First-principles data

formula, space group, theory, result, expt.
MgMn2O8P2, P-1, DFT-HSE06, "phonon mean free path at 50% cumulative lattice thermal conductivity at 300 K (BTE, HSE06) 21.3 nm; relative contribution of four-phonon processes to the scattering of heat-carrying modes at 300 K, from the Boltzmann transport equation with HSE06 9.7 %", -
Cu4InSc, F-43m, DFT-r2SCAN, ΔHf -0.30 eV per atom, -
orthorhombic GeMgN2, -, DFT-HSE06, computed smallest valence-to-conduction band separation at the same k-point 4.18 eV; computed E_gap with SO coupling 4.17 eV; calculated density 4.43 g/cm^3; decomposition energy (negative if stable) -249 meV per atom, "density 4.41 g/cm³ (X-ray density, X-ray powder diffraction); GeMgN2 (Pna21): band gap 4.28 eV (film, optical transmittance)"
ordered Ga0.5Al0.5Sb, P-4m2, DFT-r2SCAN, magnetic moment per atom 0.00 μB/atom, -
B2CoFe2, P4/mbm, DFT-r2SCAN, ΔHf -0.23 eV per atom, -
Cu3GaTe4, Pmn21, r2SCAN+rVV10, ΔHf -0.18 eV per atom, -
BaGaNdO4(112), I4mm, DFT-r2SCAN, surface formation energy 1.14 J/m², -
spinel Cr2CuTe4, -, DFT-r2SCAN, "width of the spectral range with hyperbolic behavior 0.00 eV; chroma √(a*² + b*²) 3; lightness L* 68; CIELAB a* -3; b* color value (+ yellow, − blue) -1; smallest principal plasma frequency ħω_p 2.57 eV", -
O8Sr3Ta2, C2/c, Boltzmann equation in r2SCAN, "fraction of the phonon thermal conductivity carried by interband tunneling at 300 K (r2SCAN BTE) 10.12 %; lattice thermal conductivity anisotropy κ_max/κ_min at 300 K (r2SCAN) 1.25; lowest directional κL at 300 K (r2SCAN) 3.58 W/m-K; r2SCAN average phonon linewidth-to-frequency ratio at 300 K 2.5 %; r2SCAN BTE lattice thermal conductivity at 300 K, averaged over x, y and z 3.99 W/m-K", -
Sr2SnO4, P42/ncm, DFT-r2SCAN, energy separation to the next conduction band at the CBM 0.73 eV; minimum splitting between the top two valence bands near the VBM 0.00 eV; effective hole mass mh* along the direction of smallest mass 3.22 m_0; hole effective mass in the heaviest direction 6.86 m_0; magnitude of the exchange splitting of the valence band edge 0.00 eV; separation ΔE between the top valence band and the next lower band at the hole band edge 0.23 eV, -
Al2Cu2STe3, C2, DFT-HSE06, computed band gap 2.05 eV, -
BaAu3Cd2, Cmcm, DFT-r2SCAN, volume 24.9 Å^3/atom, -
Ag3AsS4, Pmn21, r2SCAN+rVV10, ΔHf -0.14 eV per atom, -
NbO8V3, Cm, r2SCAN+U, "phonon mean free path at 50% cumulative lattice thermal conductivity at 300 K (BTE, r2SCAN+U) 36.4 nm; four-phonon scattering fraction for heat-carrying modes at 300 K from the Boltzmann transport equation with r2SCAN+U 6.7 %", -
Th2Zn17-type Fe17Y2, -, DFT-r2SCAN, magnetic moment per atom 2.26 μB/atom, "saturation moment per atom 1.768 μB (powder, 4.2 K, vibrating sample magnetometer)"
SrNb4O6, P4/mmm, DFT-r2SCAN, compression modulus 207 GPa, -